Simulation summary

TiV2CN2 (P-6m2) / GGA-PBE / average DOS within approximately ±0.2 eV of the Fermi level: 0.619 states/eV per atom / spin polarization near the Fermi level: -12.20 % / maximum site-projected spin moment: 0.567 Bohr magnetons
TaCu2Ga (Fm-3m) / LDA (remark: doubtful) / average DOS within approximately ±0.2 eV of the Fermi level: 0.493 states/eV per atom
nickeline (NiAs) (No. 194), (11-20)-plane biaxial strain: +1% / GGA-PBEsol / average DOS within approximately ±0.2 eV of the Fermi level: 0.547 states/eV per atom / ⟨vF⟩: 5.810 10⁵ m/s / directionally averaged bare plasma frequency: 6.517 eV / direction-averaged ρλ: 8.177 10⁻¹⁶ Ω m² / strain energy: 1.682 meV atom⁻¹ / average in-plane stress (σxx + σyy)/2 (tensile > 0): 1.850 GPa
intermetallic Mo3Ni (No. 221) / GGA-PBEsol / average DOS within approximately ±0.2 eV of the Fermi level: 0.809 states/eV per atom / ⟨vF⟩: 5.234 10⁵ m/s / polycrystalline shear modulus in the Voigt-Reuss-Hill approximation: 89.14 GPa / Hill-averaged Young's modulus: 240.3 GPa / elastic stiffness coefficient c11: 319.0 GPa / elastic stiffness coefficient c12: 236.0 GPa
Ni2GeSi (Pmm2) / GGA-PBE / average DOS within approximately ±0.2 eV of the Fermi level: 0.296 states/eV per atom / ⟨vF⟩: 5.901 10⁵ m/s
bct In, (001)-plane biaxial strain: +1.5% / GGA-PBEsol / average DOS within approximately ±0.2 eV of the Fermi level: 0.456 states/eV per atom / ⟨vF⟩: 14.94 10⁵ m/s / directionally averaged bare plasma frequency: 10.55 eV / ħω_p,ab: 10.67 eV / Drude plasma energy ħω_p along the c axis: 10.29 eV / direction-averaged ρλ: 7.121 10⁻¹⁶ Ω m² [measured: unstrained In (I4/mmm): plasma energy 10.9 eV (unrestricted Drude plus two-Lorentz fit)]
A15 V3Si (No. 223) / PBE+SOC / average DOS within approximately ±0.2 eV of the Fermi level: 1.508 states/eV per atom
C1 N2 Ti2 V1 (No. 107), using the Ti2HfCN2 cell parameters / LDA / average DOS within approximately ±0.2 eV of the Fermi level: 0.507 states/eV per atom